{"compound": "orthorhombic SrCu2O3", "space_group": "Pmmn, No. 59", "system": "-1.5% uniaxial strain along [001]", "method": "GGA-PBEsol", "density of electronic states g(E) within roughly 0.4 eV on either side of the Fermi level [states/eV per atom]": 0.302, "strain energy [meV per atom]": 0.945, "σ (uniaxial, tension positive) [GPa]": -1.515}
{"compound": "tetragonal Rh3Pt3Au2Zn4", "space_group": "I4/mmm, No. 139", "system": "-1.6% uniaxial strain along [001]", "method": "r2SCAN-L", "density of electronic states g(E) within roughly 0.4 eV on either side of the Fermi level [states/eV per atom]": 0.672}
{"compound": "BaTaO3", "space_group": "P4/mmm", "method": "DFT-LDA", "density of electronic states g(E) within roughly 0.4 eV on either side of the Fermi level [states/eV per atom]": 0.222}
{"compound": "monoclinic Zr2ZnN", "space_group": "C2/m, No. 12", "method": "AM05", "density of electronic states g(E) within roughly 0.4 eV on either side of the Fermi level [states/eV per atom]": 0.504}
{"compound": "orthorhombic Co2RhNi3Mg6", "space_group": "Immm, No. 71", "method": "GGA-PBEsol", "density of electronic states g(E) within roughly 0.4 eV on either side of the Fermi level [states/eV per atom]": 0.914}
{"compound": "rhombohedral LuCd", "space_group": "R-3m, No. 166", "method": "r2SCAN+rVV10", "density of electronic states g(E) within roughly 0.4 eV on either side of the Fermi level [states/eV per atom]": 0.639}
{"compound": "monoclinic ordered Hf1.75Zr0.25O", "space_group": "Cm, No. 8", "method": "GGA-PBEsol", "density of electronic states g(E) within roughly 0.4 eV on either side of the Fermi level [states/eV per atom]": 0.386, "G_VRH [GPa]": 114.7, "VRH-averaged elastic modulus E [GPa]": 284.1, "maximum phonon frequency at Γ (simulation cell) [cm^-1]": 453.1, "Zr2O–Hf2O mixing energy (Pnnm endmembers as reference) [meV per atom]": 0.569, "ν (Hill average)": 0.239}
{"compound": "fluorite-type lanthanum dihydride", "space_group": "Fm-3m, No. 225", "method": "r2SCAN+SOC", "density of electronic states g(E) within roughly 0.4 eV on either side of the Fermi level [states/eV per atom]": 0.298, "ħω_p (directional average) [eV]": 3.969, "direction-averaged ρλ [10⁻¹⁶ Ω m²]": 17.40, "expt.": "LaH2 (Fm-3m): plasma energy = 3.88 eV (film, ellipsometry)"}
{"compound": "orthorhombic Nb4Ta4SiGe3", "space_group": "Amm2, No. 38", "method": "rMS-RPBEl", "remark": "doubtful", "density of electronic states g(E) within roughly 0.4 eV on either side of the Fermi level [states/eV per atom]": 0.525}
{"compound": "monoclinic Sr5CaAg4Zn2", "space_group": "C2/m, No. 12", "method": "HSE12", "density of electronic states g(E) within roughly 0.4 eV on either side of the Fermi level [states/eV per atom]": 0.659, "Ca3Ag2Zn–Sr3Ag2Zn mixing energy (Cmmm endmembers as reference) [meV per atom]": 7.669}
{"compound": "V3CuAg", "space_group": "Cmcm", "method": "N12", "density of electronic states g(E) within roughly 0.4 eV on either side of the Fermi level [states/eV per atom]": 0.875, "V3Ag2–V3Cu2 mixing energy (I4/mmm endmembers as reference) [meV per atom]": 50.38}
{"compound": "orthorhombic MoNbS2Se2", "space_group": "Amm2, No. 38", "method": "r2SCAN meta-GGA", "density of electronic states g(E) within roughly 0.4 eV on either side of the Fermi level [states/eV per atom]": 0.466}
{"compound": "tetragonal Ca8LiPd3", "space_group": "P422, No. 89", "method": "GGA-PBEsol", "density of electronic states g(E) within roughly 0.4 eV on either side of the Fermi level [states/eV per atom]": 0.707, "G_VRH [GPa]": 14.26, "VRH-averaged elastic modulus E [GPa]": 37.47, "elastic stiffness constant C11 [GPa]": 58.80, "elastic stiffness constant C12 [GPa]": 23.30, "elastic stiffness constant C13 [GPa]": 21.99}
{"compound": "cubic Ti3GaC", "space_group": "Pm-3m, No. 221", "method": "r2SCAN+rVV10", "density of electronic states g(E) within roughly 0.4 eV on either side of the Fermi level [states/eV per atom]": 0.633}
{"compound": "ZrRh5", "space_group": "P2/m", "method": "HSE06 hybrid DFT", "density of electronic states g(E) within roughly 0.4 eV on either side of the Fermi level [states/eV per atom]": 0.711}
{"compound": "trigonal Mg3Sn3S4Se2", "space_group": "P3m1, No. 156", "method": "r2SCAN meta-GGA", "density of electronic states g(E) within roughly 0.4 eV on either side of the Fermi level [states/eV per atom]": 0.088, "G_VRH [GPa]": 31.41, "VRH-averaged elastic modulus E [GPa]": 80.57, "elastic stiffness constant C11 [GPa]": 91.06, "elastic stiffness constant C12 [GPa]": 36.70, "elastic stiffness constant C13 [GPa]": 48.70}